Computed values

| compound | space group | case | experiment | theory | calculated band gap [eV] |
|---|---|---|---|---|---|
| Ta5VS4 | Aem2 | no spin | - | r2SCAN+rVV10 | 0.08 |
| Lu2Sn3Ge | P21/m | - | - | r2SCAN | 0.00 |
| tetragonal Br2FK | P4/mmm | - | - | an optimally tuned hybrid with spin-orbit coupling | 4.10 |
| rhombohedral Co2O8V3 | R-3 | - | - | r2SCAN+U | 1.28 |
| orthorhombic BaF4Li2 | Ama2 | - | - | r2SCAN | 7.57 |
| BaAu2SnS4 | I222 | - | - | HSEsol | 1.53 |
| rhombohedral La4O12Ti3 | R-3 | - | optical gap 3.9 eV (at an unstated temperature, from a diffuse-reflectance Tauc plot, on a powder) | r2SCAN | 3.44 |
| orthorhombic BaGeH2O4 | Fdd2 | - | - | r2SCAN | 4.62 |